DFT results

When monoclinic Cu₂HgGeSeTe₃ (space group Cm, monoclinic) (-2.4% biaxial strain parallel to (001)) is calculated with CHGNet 0.3.0 (machine-learned potential), the V/N is 28 Å^3/atom.
When YAlB2O6 (space group R-3) is calculated with HSE06 (remark: doubtful), the direction-averaged hole mass m_h (harmonic mean) is 1.332 m₀.
We ran r2SCAN on InGa5AsSb5 (space group P3m1) (-1.2% uniaxial strain along [0001]) and found that its calculated min. direct gap is 0.280 eV.
When cubic Rb₂AgAsF₆ (space group Fm3̄m, cubic) is calculated with PBEsol, the V/N is 17 Å^3/atom.
When Hf2Nb3MoC4 (space group P3m1) (on the lattice of Ti2Nb3MoC4) is calculated with r2SCAN, the density of states within about 0.2 eV of the Fermi energy is 0.603 states/eV per atom.
We ran LDA on orthorhombic HfZrTi₆N₈ (space group Fmmm, orthorhombic) (+3% shear deformation between [100] and [010]) and found that its density of states within about 0.4 eV of the Fermi energy is 0.402 states/eV per atom.
We ran SevenNet-l3i5 (machine-learned potential) on ZrTaNi2Ge4 (space group P4mm) and found that its K_0 is 145 GPa.
We ran LAK on AlN (space group F-43m) (at 9 GPa) and found that its electron band mass is 0.38 m₀.
We ran PBEsol on Ti2Ta2CoAl7 (space group Imm2) (-1% biaxial strain in the (001) plane) and found that its V/N is 15 Å^3/atom.
We ran r2SCAN on monoclinic TiNbGe₂Si₂ (space group C2, monoclinic) (ε = -2.4% along [010], all other strain components zero) and found that its density of states within about 0.2 eV of the Fermi energy is 0.257 states/eV per atom, its strain energy per atom is 8.249 meV atom⁻¹ and its uniaxial normal stress (compression negative) is -7.302 GPa.
When ZrSn2S6 (space group P-31c) is calculated with PET-OMat-S+D3(BJ) (machine-learned potential), the V/N is 22 Å^3/atom.
We ran HSE06 on triclinic CuFeBr₂I₂ (space group P1, triclinic) (-2% biaxial strain parallel to (010)) and found that its magnetization M is 0.0 μ_B/atom.
We ran r2SCAN+rVV10 on CrAu2 (space group I4/mmm) (+2.4% uniaxial strain along [001], other dimensions held) and found that its density of states within about 0.4 eV of the Fermi energy is 0.502 states/eV per atom, its largest on-site spin moment is 3.802 Bohr magnetons, its orbital magnetic moment μ_L of the most magnetic species is -0.040 Bohr magnetons, its strain energy per atom is 6.656 meV atom⁻¹ and its uniaxial normal stress (compression negative) is 5.171 GPa.
When orthorhombic CrRu₂ZnHg (space group Pmmn, orthorhombic) is calculated with r2SCAN (remark: doubtful: it includes the strain energy of another functional's geometry), the heat of formation is 0.2 eV atom⁻¹.
We ran PBEsol on tetragonal MnNiZn₆ (space group I4/mmm, tetragonal) (at 3 GPa) and found that its magnetization M is 0.0 μ_B/atom.
When TcF6 (cubic, Im-3m) at ambient pressure is measured, the density is 3 g/cm³ (298 K). When TcF6 (space group R-3) (at 4 GPa) is calculated with r2SCAN+D3(BJ), the lattice parameter a is 4.659 angstrom, the ρ is 4.359 g/cm^3, the mean nearest-neighbour (NN) spacing is 1.820 angstrom, the min. Tc–1NN distance is 1.820 angstrom and the distance from technetium to the furthest atom in its first coordination sphere is 1.820 angstrom.
We ran PET-MAD-S 1.6 (machine-learned potential) on tetragonal Nb₂Pb (space group I4/mmm, tetragonal) and found that its V/N is 20 Å^3/atom.
Measurements on AuGa (Pnma) find a = 6.267, b = 3.421, c = 6.397 Å (diffraction, on the paper's own axes). When orthorhombic AuGa (space group Pnma, orthorhombic) is calculated with r2SCAN, the ρ is 12.49 g/cm^3, the mean nearest-neighbour (NN) spacing is 2.599 angstrom, the lattice parameter a is 6.070 angstrom, the unit-cell edge length b is 3.679 angstrom, the lattice parameter c is 6.351 angstrom and the d_avg (Ga site to first-shell neighbours) is 2.718 angstrom.
When orthorhombic CaZnO₂ (space group Pmmn, orthorhombic) (-2.4% biaxial strain parallel to (001)) is calculated with PBEsol, the V/N is 11 Å^3/atom.
We ran r2SCAN on rhombohedral Lu₂SiSe (space group R3̄m, rhombohedral) and found that its lattice parameter a is 4.006 angstrom, its lattice parameter c is 19.89 angstrom, its ρ is 8.235 g/cm^3 and its mean nearest-neighbour (NN) spacing is 2.813 angstrom.
When monoclinic HfTa₃C₄ (space group C2/m, monoclinic) is calculated with PBEsol, the heat of formation is -0.8 eV atom⁻¹.
We ran r2SCAN on tetragonal Ga₂PAs (space group P4̄m2, tetragonal) and found that its lattice parameter a is 3.929 angstrom, its lattice parameter c is 11.11 angstrom, its ρ is 4.750 g/cm^3 and its mean nearest-neighbour (NN) spacing is 2.399 angstrom.
We ran LDA on monoclinic POF (space group P2₁, monoclinic) (+3.6% uniaxial strain parallel to [001]) (remark: doubtful: the cell may not be fully relaxed) and found that its electron band mass is 1.42 m₀.
When monoclinic Mg₂AgGaSeO₃ (space group Cm, monoclinic) is calculated with MN12-SX, the calculated band gap is 2.1 eV.
When orthorhombic HfPb₂ (space group Cmcm, orthorhombic) is calculated with v2-sregTM (remark: doubtful), the density of states within about 0.2 eV of the Fermi energy is 0.395 states/eV per atom.
We ran PET-OMAD-S (machine-learned potential) on orthorhombic ZrTiAs₂Se₂ (space group Imm2, orthorhombic) and found that its V/N is 19 Å^3/atom.
When monoclinic Ca₂V₃O₈ (space group C2/m, monoclinic) (+0.75% biaxial strain parallel to (001)) is calculated with r2SCAN, the largest on-site spin moment is 0.864 Bohr magnetons, the strain energy per atom is 1.782 meV atom⁻¹ and the mean in-plane stress σ_∥ (positive = tensile) is -0.692 GPa.
When Bi2Se2Te (R-3m) is measured, the volume is 29.43 Å³/atom (diffraction). We ran HSE06+D3 on skippenite (Bi2Se2Te) (space group R-3m) and found that its V/N is 31 Å^3/atom.
When monoclinic Al₅NAs₂Sb₂ (space group Cm, monoclinic) (at 0.5 GPa) is calculated with r2SCAN, the lattice parameter a is 6.844 angstrom, the unit-cell edge length b is 4.081 angstrom, the lattice parameter c is 16.52 angstrom, the ρ is 3.942 g/cm^3, the mean nearest-neighbour (NN) spacing is 2.310 angstrom and the min. Sb–1NN distance is 2.565 angstrom.
When tetragonal Mg₂HgZnS₄ (space group I4̄2m, tetragonal) (+1.5% shear deformation between [100] and [001]) is calculated with HSE06, the calculated band gap is 2.8 eV.
We ran PBEsol on L21 Co₂FeSi and found that its K_0 is 230 GPa.
We ran HSE06 on hexagonal NpAlGa (space group P6/mmm, hexagonal) (P6/mmm ordering, 20% unlike pairs) and found that its density of states within about 0.4 eV of the Fermi energy is 0.531 states/eV per atom, its spin polarization near the Fermi level is 15.89 % and its largest on-site spin moment is 3.837 Bohr magnetons.